Simulation summary

Task: estimate the PBE result for Ni6SiSe2 [I4mm] (remark: doubtful: it includes the strain energy of another functional's geometry).
Answer: E_form -0.30 eV per atom

Task: estimate the LDA result for As [Pm-3m].
Answer: bulk modulus B_0 90 GPa
As measured, As (R-3m) has a bulk modulus of 41.2 GPa (single crystal, single-crystal X-ray diffraction in helium at room temperature).

Task: estimate the r²SCAN+D3(BJ) result for HgZn [P-6m2, no. 187].
Answer: DOS near E_F (about ±0.2 eV) 0.297 states/eV per atom

Task: estimate the rev-vdW-DF2 result for WTiS2Se2 [P3m1, no. 156] (on the lattice of WSnS2Se2).
Answer: calculated E_g 0.00 eV

Task: estimate the rSCAN result for rock-salt titanium mononitride [Fm-3m, no. 225].
Answer: DOS near E_F (about ±0.2 eV) 0.406 states/eV per atom and average v_F 7.341 10⁵ m/s

Q: What does PET-OMAD-S (machine-learned potential) give for SnSi4C5 [P3m1, no. 156]?
A: The volume per atom is 11.4 Å³/atom.

Task: estimate the PBE result for Mn2PCl [P3m1, no. 156] (remark: not the ground state; doubtful: it includes the strain energy of another functional's geometry).
Answer: E_form -0.07 eV per atom

Task: estimate the PET-OMat-S (machine-learned potential) result for Fe3AlB [Pm-3m, no. 221].
Answer: Voigt–Reuss–Hill shear modulus 97.59 GPa, Hill-averaged Young's modulus 245.3 GPa, C11 386.7 GPa, C12 58.52 GPa and C44 67.97 GPa